First-principles data

Rh2ZnAl (P4/mmm); vdW-DF2; DOS within ~0.2 eV of E$_F$: 0.319 states/eV per atom; Fermi velocity averaged over the Fermi surface: 6.478 10⁵ m/s
BaPtPb$_3$ (I4mm); optPBE-vdW; lowest zone-center optical phonon frequency (negative if imaginary): 30.63 cm^-1
Ba3OS2 (P-3m1); PBEsol; hole eff. mass (directional harmonic avg.): 0.637 m_e; G$_{VRH}$: 23.23 GPa; isotropic Young's modulus in the Voigt–Reuss–Hill (VRH) scheme: 60.73 GPa; elastic constant C$_{11}$: 75.68 GPa; elastic constant C$_{12}$: 43.60 GPa
δ-WN, [0001], [1$\bar{1}$00] shear strain component = +2.25%; HSE06; DOS within ~0.2 eV of E$_F$: 0.428 states/eV per atom; Fermi velocity averaged over the Fermi surface: 8.348 10⁵ m/s; E$_{strained}$ − E$_{unstrained}$: 1.900 meV/atom; shear stress σ$_s$: 2.985 GPa
In$_3$GaAlP$_5$ (Cm); PBEsol (remark: doubtful); direction-averaged optical dielectric constant: 10.47; directionally averaged long-wavelength refractive index: 3.236
Ag$_2$CdGeS$_2$Se$_2$ (Fmm2); HSE06 (remark: doubtful); hole eff. mass (directional harmonic avg.): 0.360 m_e
Ga$_2$Al$_2$PSb$_2$As (C2); r2SCAN; density ρ: 4.492 g/cm³; average nearest-neighbor distance ⟨d$_{NN}$⟩: 2.466 Å; a: 8.297 Å; length of lattice vector b: 11.66 Å; length of lattice vector c: 5.865 Å; angle between the a and c axes of the conventional cell: 135.0 degrees
LaAgMo2O8 (I-4), -1.5% biaxial strain in the (001) plane; r2SCAN; lowest zone-center optical phonon frequency (negative if imaginary): 77.72 cm^-1; direction-averaged optical dielectric constant: 4.506; directionally averaged long-wavelength refractive index: 2.123; birefringence (n$_e$ − n$_o$): -0.033
RaNiBr6 (R-3m), on the lattice of RaPdBr6; r2SCAN (remark: without LO-TO splitting); highest optical phonon frequency at Γ: 257 cm^-1
InS (Fmm2); HSE06+D3 (remark: without LO-TO splitting); highest optical phonon frequency at Γ: 298 cm^-1; vs experimental value: InS (Pnnm): highest zone-centre phonon = 317.6 cm⁻¹ (single crystal, 300 K, Raman scattering)
LaAu$_2$Zn$_3$ (P6/mmm); rev-vdW-DF2; DOS within ~0.2 eV of E$_F$: 0.540 states/eV per atom
SrPd$_2$Pt$_2$Ag (Imm2); HISS; DOS within ~0.4 eV of E$_F$: 0.391 states/eV per atom; G$_{VRH}$: 42.54 GPa; isotropic Young's modulus in the Voigt–Reuss–Hill (VRH) scheme: 114.3 GPa; highest Gamma-point phonon wavenumber of the calculated cell: 244.1 cm^-1; energy relative to the composition-weighted average of SrPd$_4$Ag and SrPt$_4$Ag in their F$\bar{4}$3m forms: 7.581 meV/atom; ν (Hill average): 0.343
La$_6$MnZnN$_2$ (I4/mmm), +2.4% biaxial strain in (110), no Poisson relaxation; HSE06; DOS within ~0.2 eV of E$_F$: 0.559 states/eV per atom; spin polarization around the Fermi energy: -32.67 %; maximum site-projected spin moment: 4.906 μB
Fe8Co2SnGe (I4/mmm); r2SCAN; lowest zone-center optical phonon frequency (negative if imaginary): 98.50 cm^-1
PbZn3S4 (P-43m); PBEsol; V/N: 22.6 A^3/atom
HfSn$_2$S$_6$ (P$\bar{3}$m1); rVV10 (remark: without LO-TO splitting); highest optical phonon frequency at Γ: 337 cm^-1
Ge$_3$SSe$_2$ (C2/c); r2SCAN; mean distance d$_{avg}$ of the 6 nearest atoms from the Ge site: 2.776 Å
Ti$_2$GeC (R3m); HSE06; V/N: 13.2 A^3/atom
VCoSi (P6$_3$mc); PBEsol; enthalpy of formation: -0.58 eV per atom
Mg$_2$TiGeO$_6$ (C2/m), with the lattice vectors of Mg$_2$SiGeO$_6$; WC; calculated electronic band gap: 2.03 eV
AgCu$_7$ (P4/mmm); rVV10+SOC; DOS within ~0.2 eV of E$_F$: 0.297 states/eV per atom
LaAgGa$_2$Al (I$\bar{4}$m2); TM; DOS within ~0.2 eV of E$_F$: 0.258 states/eV per atom
Ir6SiGe (I-42m), +2.25% uniaxial strain along [001], other dimensions held; PBEsol; lowest zone-center optical phonon frequency (negative if imaginary): 60.69 cm^-1
ScIn$_2$N$_3$ (Immm); PBEsol; V/N: 12.2 A^3/atom
Cu$_2$C (Fm$\bar{3}$m); PBEsol+SOC; enthalpy of formation: 0.87 eV per atom
Sr3SSe2 (P-3m1); MACE-MPA-0+D3(BJ) (machine-learned potential); V/N: 29.0 A^3/atom
Y$_4$Al$_2$O (I4/mmm); PBEsol (remark: doubtful: the average over energy may be far from the value at the Fermi level itself, and can even change the other way); DOS within ~0.2 eV of E$_F$: 0.602 states/eV per atom
La3CuSnSe7 (P63), +1.2% isotropic strain within the (0001) plane; HISS; calculated lowest direct band-gap energy E$_{dir}$: 2.728 eV
K2MoF5 (P4/mmm); PET-OMat-S (machine-learned potential) (remark: not the ground state); elastic constant C$_{11}$: 30.16 GPa; elastic constant C$_{12}$: 5.17 GPa; elastic constant C$_{13}$: 5.29 GPa; elastic constant C$_{33}$: 131.9 GPa; elastic constant C$_{44}$: -5.30 GPa
HfZrSnSe6 (P312), -1.5% biaxial strain in the (0001) plane; PET-OMat-S+D3(BJ) (machine-learned potential) (remark: without LO-TO splitting); highest optical phonon frequency at Γ: 243 cm^-1
SrMg$_2$TeO$_6$ (R$\bar{3}$), under an applied pressure of 2.5 GPa; r2SCAN; static dielectric constant: 11.0
LiAs$_3$O$_8$ (C2/m); r2SCAN (remark: without LO-TO splitting); highest optical phonon frequency at Γ: 1010 cm^-1